Simulation summary

[DFT-PBE] Ba2CaWSe6 in I4/m, No. 87 (remark: doubtful: it includes the strain energy of another functional's geometry): formation enthalpy = -1.2 eV atom⁻¹
[EAM (force field)] PtPdAu2 in P2/m (remark: without LO-TO splitting): highest phonon wavenumber at q = 0 (without LO–TO splitting) = 175 cm-1
[r²SCAN+D4] In3AlAs3Bi in Amm2: lowest zone-centre optic mode frequency (negative when imaginary) = 15.05 cm-1
[DFT-PBEsol] W2MoS9 in Cmmm, No. 65: calculated band gap = 0.0 eV
[SevenNet-0 (machine-learned potential)] cubic CaFeO3: mean atomic volume = 11 Å³ per atom
[DFT-r2SCAN] Ni4AgCuSn2 in R-3m, No. 166: density of states within about 0.2 eV of the Fermi energy = 0.493 states/eV per atom
[PBE+rVV10L] Cu2MgSiS4 in P-3m1, No. 164: calculated band gap = 0.0 eV [measured: Cu2MgSiS4 (Pmn21): band gap = 3.2 eV (powder, UV/Vis/NIR diffuse reflectance)]
[DFT-PBEsol] Fe7PtMnNi5 in P4mm, No. 99 (remark: doubtful): total magnetic moment per atom = 1.3 Bohr magnetons per atom
[DFT-PBEsol] body-centered tetragonal ZnO, -1.5% uniaxial strain parallel to [100]: mean atomic volume = 12 Å³ per atom [measured: unstrained ZnO (P63mc): volume = 11.90 Å³/atom (293 K, diffraction)]
[DFT-PBEsol] FeNiB in Fmmm, No. 69, -1% isotropic strain within the (100) plane: distance from nickel to the furthest atom in its first coordination sphere = 2.098 Å, lattice strain Δd/d0 of the (100) planes = 1.002 %
[DFT-r2SCAN] BaSr2Ni6O12 in P-6, No. 174: total magnetic moment per atom = 0.3 Bohr magnetons per atom
[DFT-r2SCAN] CaCuP in P63/mmc, +1% biaxial strain in the (0001) plane: a = 4.054 Å, lattice constant c = 7.845 Å, mass per unit volume = 4.003 g/cm^3, average nearest-neighbor distance = 2.578 Å, shortest center-to-vertex distance in the Ca coordination polyhedron = 3.054 Å, distance from calcium to the furthest atom in its first coordination sphere = 3.054 Å [measured: unstrained CaCuP (P63/mmc): a = 4.056, c = 7.805 Å (powder XRD)]
[SevenNet-l3i5+D3(BJ) (machine-learned potential)] Cu2InAlO4 in P2/m, No. 10: formation enthalpy = -1.6 eV atom⁻¹
[PET-MAD-S 1.6 (machine-learned potential)] Sn4Ge2Se3Te3 in P2/m, No. 10, pressurized to 4 GPa: mean atomic volume = 26 Å³ per atom
[DFT-PBE] GeSi2O6 in C222, No. 21: formation enthalpy = -2.4 eV atom⁻¹
[DFT-PBEsol] Ba2CaIrO6 in Fm-3m, No. 225, +2.4% uniaxial strain parallel to [001] (remark: not the ground state): mean atomic volume = 15 Å³ per atom [measured: unstrained Ba2CaIrO6 (Fm-3m): volume = 14.63 Å³/atom (298 K, diffraction)]
[PBE+D3(BJ)] MoVS4 in P-6m2: a = 3.143 Å, lattice constant c = 11.82 Å, mass per unit volume = 4.518 g/cm^3, average nearest-neighbor distance = 2.369 Å, shortest center-to-vertex distance in the V coordination polyhedron = 2.342 Å, distance from vanadium to the furthest atom in its first coordination sphere = 2.342 Å
[GLLB-SC] willemite-II Si3N4 in I-43d, -1.5% biaxial strain in the (110) plane (remark: doubtful): directionally averaged hole effective mass (harmonic mean) = 1.427 m_0
[DFT-PBE] CsCl-type CaCd: mass per unit volume = 4.452 g/cm^3, average nearest-neighbor distance = 3.331 Å, a = 3.846 Å, average of the 8 shortest interatomic distances from the Cd site = 3.331 Å [measured: a = 3.83 Å (bcc)]
[SevenNet-l3i5 (machine-learned potential)] LaGe2TaO6 in P4/mmm, No. 123: formation enthalpy = -1.6 eV atom⁻¹
[DFT-PBE] TiSnSe4 in I-4m2, No. 119: lowest zone-centre optic mode frequency (negative when imaginary) = -73.04 cm-1
[MACE-MPA-0 (machine-learned potential)] ordered In0.75Ga0.25Sb in Cm, No. 8: bulk modulus = 42 GPa
[DFT (LDA)] WS3 in P6/mmm, No. 191 (remark: doubtful: it includes the strain energy of another functional's geometry): formation enthalpy = -0.1 eV atom⁻¹
[PET-OMat-S (machine-learned potential)] ZrTaSe4, isolated sheet, under an in-plane biaxial strain of +0.8%: E(ε) − E(0) = 1.282 meV/atom, average in-plane stress (tensile positive) = 0.666 N/m
[DFT-PBE] BaSrMn2O6 in P-6m2, No. 187, AFM stacking of FM (0001) layers: maximum local spin moment = 2.246 μB, energy relative to the FM-initialized state = -257.6 meV per Mn atom
[DFT-PBE] cubic BaTiO3: conduction-band effective mass = 0.61 m_0 [measured: BaTiO3 (P4mm): electron mass = 6.5 m_e]
[DFT-PBE] Au2In3Sb in R3m, No. 160, +2% biaxial strain parallel to (0001), zero out-of-plane strain (remark: doubtful): E(ε) − E(0) = 8.061 meV/atom
[DFT-PBE] Cr3C2N in P-62m, No. 189, -0.8% isotropic strain within the (0001) plane (remark: doubtful): lattice strain Δd/d0 of the (0001) planes = 0.324 %
[DFT-r2SCAN] Sr4VFe8O17 in C2: maximum local spin moment = 4.100 μB
[MACE-MPA-0 (machine-learned potential)] L12 AlFe3 in Pm-3m: mean atomic volume = 12 Å³ per atom
[DFT-r2SCAN] Ga2AlAsSb2 in P3m1, No. 156 (remark: doubtful): elastic constant C44 = 32.01 GPa, Hill-averaged Poisson ratio = 0.255, empirical Vickers hardness estimate = 5.123 GPa, polycrystalline longitudinal sound velocity = 4.560 km/s, S-wave velocity of the polycrystalline material = 2.614 km/s, θD from the mean sound velocity = 288.1 K
[PBE+D3(BJ)] W2S3Se in P-3m1, +1.2% biaxial strain in the (0001) plane: mean atomic volume = 18 Å³ per atom